Simulation summary

When ZnMgS2 (No. 122) is calculated with DFT (r2SCAN), the theoretical E_gap is 3.4 eV.
When ZrHfSr2N4 (No. 166) is calculated with hybrid DFT (HSE06), the theoretical E_gap is 1.2 eV.
We ran DFT (r2SCAN) on the (001) surface of SrOs3RhB4 (P2) and found that its work function is 3.1 eV.
When the (01-12) surface of SiBCP (P3m1) is calculated with DFT (r2SCAN) (remark: may be polar), the γ_surf is 2.4 J/m^2.
When Mo7NbK8O24 (No. 221) is calculated with DFT (r2SCAN), the mean atomic volume is 12 Å³ per atom.
When Lu5CN4 (No. 87) is calculated with DFT (r2SCAN), the formation energy per atom is -1.7 eV per atom.
When Te5S (No. 5) is calculated with hybrid DFT (HSE06), the theoretical E_gap is 1.0 eV.
We ran r2SCAN+U on V3NbRh4O16 (No. 1) and found that its shear modulus G is 77 GPa and its Young's modulus is 205 GPa.
We ran optB86b-vdW on LiB6C8N6 (No. 25) and found that its crystallographic density Dx is 2.33 g/cm3, its decomposition energy (negative if stable) is 22 meV per atom and its N(EF) is 0.06 per eV per atom.
We ran PBEsol, with independent particles on Ir4CaB4 (No. 86) (gap: HSE06) and found that its thickness giving an optical density (OD) of 3 at a wavelength of 193 nm is 57 nm, its film RI at 193 nm is 1.86 and its extinction coefficient κ of the film at a wavelength of 193 nm is 1.87.
When MgSiTeO6 (No. 102) is calculated with DFT (r2SCAN), the formation energy per atom is -2.1 eV per atom.
We ran r2SCAN+rVV10 on Ba2HgTaO6 (Fm-3m) and found that its total magnetic moment per atom is 0.0 μB/atom.
When TiTl2O3 (No. 15) is calculated with r2SCAN+U, the formation energy per atom is -2.0 eV per atom.
We ran r2SCAN, quasi-harmonic to first order on Y2B5 (No. 14) and found that its direction-averaged linear expansion coefficient αL(300 K) computed with the r2SCAN functional is 5.7 ppm/°C, its linear thermal expansivity α averaged from 300 K to 1000 K using the r2SCAN meta-GGA is 7.6 ppm/°C, its average Grüneisen parameter at room temperature (r2SCAN) is 1.02 and its isochoric temperature derivative of pressure at room temperature from r2SCAN is 2.16 MPa/K.
When NiO2 (No. 227) (temperature: 300) is calculated with r2SCAN+U, the lattice thermal conductivity along the most conductive direction at room temperature (BTE, r2SCAN+U) is 95.99 W m-1 K-1, the average lattice thermal conductivity of the isotopically pure crystal at room temperature (BTE, r2SCAN+U) is 106.63 W m-1 K-1, the four-phonon contribution to the total scattering rate of heat-carrying phonons at room temperature (BTE, r2SCAN+U) is 2.0 %, the mean free path at which the normalized cumulative κph reaches 0.5 at room temperature in r²SCAN+U BTE calculations is 198.7 nm, the κL along a at room temperature (BTE, r2SCAN+U) is 95.99 W m-1 K-1 and the lattice thermal conductivity along the b axis at room temperature (BTE, r2SCAN+U) is 95.99 W m-1 K-1.
We ran hybrid DFT (HSE06) on cubic AlN (No. 216) and found that its total magnetic moment per atom is 0.0 μB/atom.
When Bi3PbLi3Te7 (No. 146) is calculated with DFT (r2SCAN), the formation energy per atom is -0.6 eV per atom.
We ran DFT (r2SCAN) on a (101)-oriented surface of BeH2 (No. 92) and found that its γ_surf is 0.5 J/m^2.
When YSi3O (No. 164) (temperature: 300) is calculated with DFT (r2SCAN), the κL (avg., isotopically pure, 300 K, r2SCAN-BTE) is 18.54 W m-1 K-1, the proportion of heat-carrying phonon scattering due to four-phonon interactions in an r2SCAN BTE calculation at room temperature is 3.9 % and the mean free path above which phonons carry half of the heat at room temperature (Boltzmann transport, r²SCAN) is 40.9 nm.
When NbTeI3 (No. 13) (temperature: 300) is calculated with r2SCAN+rVV10, the LTC in the direction of easiest heat flow at room temperature from the phonon Boltzmann equation at the r2SCAN level is 1.22 W m-1 K-1, the κL (avg., isotopically pure, 300 K, r2SCAN-BTE) is 0.75 W m-1 K-1, the proportion of heat-carrying phonon scattering due to four-phonon interactions in an r2SCAN BTE calculation at room temperature is 8.0 %, the mean free path above which phonons carry half of the heat at room temperature (Boltzmann transport, r²SCAN) is 24.4 nm, the BTE-calculated LTC along the a axis at room temperature using r2SCAN is 0.65 W m-1 K-1 and the BTE-calculated b-direction phonon thermal conductivity κph at room temperature in r2SCAN is 0.39 W m-1 K-1.
When ScYLiNaSeS3 (No. 160) is calculated with r2SCAN, of the electrons alone, at long wavelengths, the refractive index n is 2.373 and the refractive index anisotropy (Δn) is 0.335.
When Rb2O2 (No. 71) (carriers: electrons) is calculated with PBEsol, with the gap widened to HSE06's, the electronic dielectric constant with a scissor shift to the HSE06 band gap is 2.5 and the static relative permittivity εr with the bandgap opened to match HSE06 is 6.1.
We ran r2SCAN+rVV10 on Sn2TeSe (No. 11) (temperature: 300) and found that its κL along c at room temperature (r2SCAN-BTE) is 1.00 W m-1 K-1.
When YKO2 (No. 166) is calculated with r2SCAN+U, the shear modulus G is 54.9 GPa and the Young's modulus is 137 GPa.
We ran DFT (r2SCAN) on Ga12CdCs4Sb6P4 (No. 8) and found that its formation energy per atom is -0.4 eV per atom.
Experimentally, ZnS (phase not stated) has a thermal conductivity of 27 W/(m K) (grade ZnS(m)). When 2H-ZnS (temperature: 300) is calculated with Boltzmann equation in PBEsol, the average lattice thermal conductivity at room temperature from the Boltzmann transport equation (PBEsol) is 38.98 W m-1 K-1, the lattice thermal conductivity along the least conductive direction at room temperature (BTE, PBEsol) is 37.82 W m-1 K-1, the lattice thermal conductivity anisotropy κ_max/κ_min at room temperature (PBEsol, BTE) is 1.09, the average phonon linewidth-to-frequency ratio at room temperature from the Boltzmann transport equation with PBEsol is 1.64 % and the coherence fraction κC/κL at room temperature (PBEsol, BTE) is 0.18 %.
Experiment gives SnKSb (P63mc) a band gap of 0.54 eV (powder, diffuse reflectance). When SnKSb (No. 186) is calculated with hybrid DFT (HSE06), the theoretical E_gap is 0.8 eV.
We ran hybrid DFT (HSE06) on Bi2CaTe4 (No. 166) and found that its theoretical E_gap is 1.2 eV.
When Ag2HgGeSe3S (Cm) is calculated with r2SCAN+rVV10, the crystallographic density Dx is 6.31 g/cm3, the decomposition energy (negative if stable) is 24 meV per atom and the atomization energy per atom is 3.02 eV per atom.
We ran r2SCAN, from the optical spectrum on half-Heusler SnAuMg and found that its Drude plasma frequency is 6.79 eV.
When TaTiKO5 (No. 62) is calculated with DFT (r2SCAN), the LTC in the direction of easiest heat flow at room temperature from the phonon Boltzmann equation at the r2SCAN level is 4.30 W m-1 K-1.
When Cd4SeS3 (No. 31) is calculated with r2SCAN+rVV10, the bulk modulus is 61 GPa.